Simulation summary

We ran GGA-PBE on α-Fe (remark: doubtful) and found that its Voigt–Reuss–Hill shear modulus is 83.56 GPa, its VRH Young's modulus is 219.0 GPa, its ν_VRH is 0.311, its polycrystalline longitudinal sound velocity is 6.104 km/s, its polycrystalline transverse sound velocity is 3.199 km/s and its Θ_D (elastic) is 473.9 K. When it is measured, the shear modulus is 80.26 GPa (298 K), the Young's modulus is 206 GPa (ferrite), the Poisson's ratio is 0.29 (α, 298 K), the longitudinal speed of sound is 5950 m/s (293 K), the transverse speed of sound is 3.23 km/s (polycrystal, 293 K) and the Debye temperature is 453 K (calorimetric, fitted to heat capacity curve).
We ran r²SCAN on Ca3SiO [Pm-3m] and found that its formation energy from the elements is -1.64 eV per atom.
When orthorhombic CuSe2NbO7 [Cmcm, #63] is calculated with r2SCAN+D3(BJ), the directionally averaged hole effective mass (harmonic mean) is 2.482 m0.
When trigonal Ge11Sn [P3m1, #156] is calculated with GFN1-xTB (tight binding), the Voigt–Reuss–Hill shear modulus is 28.22 GPa, the VRH Young's modulus is 74.30 GPa, the C11 is 104.7 GPa, the C12 is 50.20 GPa, the C13 is 45.08 GPa and the C33 is 117.7 GPa.
We ran DFT-LDA on Sc2Al3B3N8 [Pm] and found that its m_e* is 1.17 m0.
When Ag2AuAl [P3m1] (at 2.5 GPa) is calculated with r²SCAN, the computed energy gap is 0.00 eV.
We ran r²SCAN on orthorhombic cadmium mercury telluride (CdHgTe2) [Pmc21, #26] ([100] axis strained uniaxially by +2.4%) and found that its volume per atom is 35.7 Å3/atom.
When PbSiGe2 [P-4m2] (+1.2% uniaxial strain along [100]) is calculated with GGA-PBEsol (remark: doubtful), the electronic density of states near the Fermi level (within about 0.2 eV) is 0.098 states/eV per atom.
We ran GGA-PBE on monoclinic TiGe2O6 [C2, #5] (biaxial ε_∥ = -2%, (010) plane) (remark: doubtful) and found that its directionally averaged hole effective mass (harmonic mean) is 4.494 m0.
We ran GGA-PBE on wurtzite InAs (biaxial ε_∥ = -4.5%, (0001) plane) and found that its minimum optical phonon frequency ω_min at the Γ point (imaginary modes negative) is 37.73 cm-1.
When FeSi-type RuSi [P213, #198] (pressure: 6 GPa) is calculated with r²SCAN, the minimum optical phonon frequency ω_min at the Γ point (imaginary modes negative) is 169.3 cm-1.
When 18H-SiC [P3m1, #156] (biaxial ε_∥ = -2%, (11-20) plane) is calculated with GGA-PBEsol, the lattice strain Δd/d_0 of the (11-20) planes is 0.798 %.
When a sheet of GeSe (+4.8% uniaxial strain along a shortest lattice vector) is calculated with GGA-PBEsol (remark: without LO-TO splitting), the highest Γ-point phonon frequency is 245 cm-1.
We ran GGA-PBEsol on trigonal scandium tantalum phosphide (ScTaP2) [P-3m1, #164] and found that its computed energy gap is 0.00 eV.
When orthorhombic potassium cobalt oxide (KCoO2) [Cmme, #67] (biaxial ε_∥ = +2%, (110) plane) is calculated with PET-OMat-S (machine-learned potential), the strain energy per atom is 4.981 meV per atom and the direction-averaged in-plane stress σ_ip (positive for tension) is 2.536 GPa.
We ran GGA-PBEsol on trigonal copper scandium aluminum oxide (Cu2ScAlO4) [P-3m1, #164] and found that its static dielectric constant ε_0 is 11.4.
When cubic InB3N4 [P-43m, #215] is calculated with GFN1-xTB (tight binding), the B_0 is 249 GPa.
When In2Ga3AlSb6 [P3m1] is calculated with DFT-LDA, the formation energy from the elements is -0.10 eV per atom.
When rhombohedral SnSi4Ge5 [R3m, #160] (biaxial ε_∥ = -2%, (0001) plane) is calculated with AM05, the electronic density of states near the Fermi level (within about 0.2 eV) is 0.084 states/eV per atom.
When orthorhombic lead oxide (PbO) [Pmn21, #31] (at the lattice parameters of SnO) is calculated with GW (G0W0@LDA), the computed energy gap is 2.39 eV. In the lab, unstrained PbO (α-PbO litharge, tetragonal, P4/nmm) shows a band gap of 1.92 eV.
When trigonal W3SnS5Se3 [P3m1, #156] (uniaxial ε_[11-20] = -4.5%, ε_⊥ = 0) is calculated with DFT-LDA, the electronic density of states near the Fermi level (within about 0.4 eV) is 0.170 states/eV per atom.
We ran GGA-PBE on orthorhombic zirconium nickel zinc germanide (Zr2Ni2ZnGe) [Amm2, #38] ([010] axis strained uniaxially by -1%) and found that its net magnetic moment μ is 0.14 μB per atom.
We ran PET-OMAD-S (machine-learned potential) on monoclinic palladium platinum germanide (PdPtGe) [Pm, #6] and found that its Voigt–Reuss–Hill shear modulus is 35.39 GPa, its VRH Young's modulus is 99.73 GPa, its ν_VRH is 0.409, its polycrystalline longitudinal sound velocity is 4.068 km/s, its polycrystalline transverse sound velocity is 1.596 km/s and its Θ_D (elastic) is 218.8 K.
When cubic sodium lithium aluminum fluoride (Na2LiAlF6) [Fm-3m, #225] is calculated with GGA-PBEsol, the volume per atom is 10.7 Å3/atom. Experimentally, Na2LiAlF6 (P21/c) has a volume of 10.65 Å³/atom (diffraction).